Computed values

We ran Boltzmann equation in r2SCAN on Fe2SiS4 (Pnma) and found that its Wigner coherence term as a fraction of the total lattice thermal conductivity at 300 K (r2SCAN, Boltzmann transport) is 9.82 % and its r2SCAN Boltzmann-equation mean phonon linewidth relative to frequency at 300 K is 2.30 %.
When BeAg2GeS4 (I-4) is calculated with Boltzmann equation in r2SCAN+rVV10, the Wigner coherence term as a fraction of the total lattice thermal conductivity at 300 K (r2SCAN, Boltzmann transport) is 12.69 %, the κ_lat anisotropy (most conductive over least conductive direction) at T = 300 K in r2SCAN with a dispersion correction is 1.31, the minimum over directions of the lattice thermal conductivity (LTC) at 300 K using r²SCAN with a dispersion correction is 0.87 W/mK, the mean fractional phonon linewidth ⟨Γ/ω⟩ at T = 300 K from vdW-corrected r²SCAN is 3.4 % and the average κL at 300 K (BTE, r2SCAN) is 1.05 W/mK.
When In4Sb2S9 (P-3c1) is calculated with Boltzmann equation in r2SCAN, the Wigner coherence term as a fraction of the total lattice thermal conductivity at 300 K (r2SCAN, Boltzmann transport) is 46.60 %, the max-to-min anisotropy ratio of the phonon thermal conductivity at 300 K from r²SCAN BTE calculations is 1.28, the lattice contribution to the thermal conductivity along the least conducting axis at 300 K, calculated by solving the BTE with the r²SCAN functional is 1.06 W/mK, the r2SCAN Boltzmann-equation mean phonon linewidth relative to frequency at 300 K is 7.37 % and the average κL at 300 K (BTE, r2SCAN) is 1.16 W/mK.
When BeAg2SiTe4 (I-4) is calculated with Boltzmann equation in r2SCAN+rVV10, the Wigner coherence term as a fraction of the total lattice thermal conductivity at 300 K (r2SCAN, Boltzmann transport) is 6.20 %, the κ_lat anisotropy (most conductive over least conductive direction) at T = 300 K in r2SCAN with a dispersion correction is 1.19, the minimum over directions of the lattice thermal conductivity (LTC) at 300 K using r²SCAN with a dispersion correction is 1.31 W/mK, the mean fractional phonon linewidth ⟨Γ/ω⟩ at T = 300 K from vdW-corrected r²SCAN is 2.7 % and the average κL at 300 K (BTE, r2SCAN) is 1.48 W/mK.
When ZnCuAgSiTe4 (I-4) is calculated with Boltzmann equation in r2SCAN+rVV10, the Wigner coherence term as a fraction of the total lattice thermal conductivity at 300 K (r2SCAN, Boltzmann transport) is 3.00 %, the max-to-min anisotropy ratio of the phonon thermal conductivity at 300 K from r²SCAN BTE calculations is 1.27, the lattice contribution to the thermal conductivity along the least conducting axis at 300 K, calculated by solving the BTE with the r²SCAN functional is 2.34 W/mK, the r2SCAN Boltzmann-equation mean phonon linewidth relative to frequency at 300 K is 2.00 % and the average κ_lat (r2SCAN+vdW, 300 K) is 2.76 W/mK.
We ran Boltzmann equation in r2SCAN on pseudobrookite Ti2MgO5 and found that its Wigner coherence term as a fraction of the total lattice thermal conductivity at 300 K (r2SCAN, Boltzmann transport) is 7.19 %, its κL,max/κL,min (r2SCAN, 300 K) is 1.18, its smallest principal value of the lattice thermal conductivity tensor at 300 K calculated with the r²SCAN functional is 9.18 W/mK, its mean phonon Γ/ω (r2SCAN, 300 K) is 2.9 % and its average κL at 300 K (BTE, r2SCAN) is 9.88 W/mK.
When ordered chalcopyrite SnZnP2 is calculated with Boltzmann equation in r2SCAN, the Wigner coherence term as a fraction of the total lattice thermal conductivity at 300 K (r2SCAN, Boltzmann transport) is 0.45 %, the max-to-min anisotropy ratio of the phonon thermal conductivity at 300 K from r²SCAN BTE calculations is 1.02, the lattice contribution to the thermal conductivity along the least conducting axis at 300 K, calculated by solving the BTE with the r²SCAN functional is 37.85 W/mK, the r2SCAN Boltzmann-equation mean phonon linewidth relative to frequency at 300 K is 0.36 % and the average lattice thermal conductivity at 300 K (r2SCAN) is 38.1 W/mK. When it is measured, the thermal conductivity is 4.2 W/(m K) (polycrystal, 300 K, flash thermal diffusivity).
When MgAl2Te4 (I-4) is calculated with Boltzmann equation in r2SCAN, the Wigner coherence term as a fraction of the total lattice thermal conductivity at 300 K (r2SCAN, Boltzmann transport) is 0.68 %, the max-to-min anisotropy ratio of the phonon thermal conductivity at 300 K from r²SCAN BTE calculations is 1.33, the lattice contribution to the thermal conductivity along the least conducting axis at 300 K, calculated by solving the BTE with the r²SCAN functional is 4.92 W/mK, the mean phonon Γ/ω (r2SCAN, 300 K) is 0.7 % and the average κL at 300 K (BTE, r2SCAN) is 5.46 W/mK.
We ran Boltzmann equation in r2SCAN+rVV10 on orthorhombic SiS2 and found that its Wigner coherence term as a fraction of the total lattice thermal conductivity at 300 K (r2SCAN, Boltzmann transport) is 0.85 %, its max-to-min anisotropy ratio of the phonon thermal conductivity at 300 K from r²SCAN BTE calculations is 33.02, its lattice contribution to the thermal conductivity along the least conducting axis at 300 K, calculated by solving the BTE with the r²SCAN functional is 1.07 W/mK, its r2SCAN Boltzmann-equation mean phonon linewidth relative to frequency at 300 K is 1.82 % and its average κ_lat (r2SCAN+vdW, 300 K) is 12.51 W/mK.
We ran Boltzmann equation in r2SCAN on CdCuAgSiTe4 (I-4) and found that its Wigner coherence term as a fraction of the total lattice thermal conductivity at 300 K (r2SCAN, Boltzmann transport) is 3.76 %, its max-to-min anisotropy ratio of the phonon thermal conductivity at 300 K from r²SCAN BTE calculations is 1.16, its lattice contribution to the thermal conductivity along the least conducting axis at 300 K, calculated by solving the BTE with the r²SCAN functional is 1.90 W/mK, its r2SCAN Boltzmann-equation mean phonon linewidth relative to frequency at 300 K is 2.90 % and its average κL at 300 K (BTE, r2SCAN) is 2.11 W/mK.
When Al2GeTe (I-42d) is calculated with Boltzmann equation in r2SCAN+rVV10, the Wigner coherence term as a fraction of the total lattice thermal conductivity at 300 K (r2SCAN, Boltzmann transport) is 0.65 %, the max-to-min anisotropy ratio of the phonon thermal conductivity at 300 K from r²SCAN BTE calculations is 1.09, the lattice contribution to the thermal conductivity along the least conducting axis at 300 K, calculated by solving the BTE with the r²SCAN functional is 21.50 W/mK, the r2SCAN Boltzmann-equation mean phonon linewidth relative to frequency at 300 K is 0.72 % and the average κL at 300 K (BTE, r2SCAN) is 22.76 W/mK.
When Al3CuAs2Se2 (P-4m2) is calculated with Boltzmann equation in r2SCAN, the Wigner coherence term as a fraction of the total lattice thermal conductivity at 300 K (r2SCAN, Boltzmann transport) is 0.77 %, the max-to-min anisotropy ratio of the phonon thermal conductivity at 300 K from r²SCAN BTE calculations is 2.12, the smallest principal value of the lattice thermal conductivity tensor at 300 K calculated with the r²SCAN functional is 5.92 W/mK, the r2SCAN Boltzmann-equation mean phonon linewidth relative to frequency at 300 K is 1.07 % and the average κL at 300 K (BTE, r2SCAN) is 10.35 W/mK.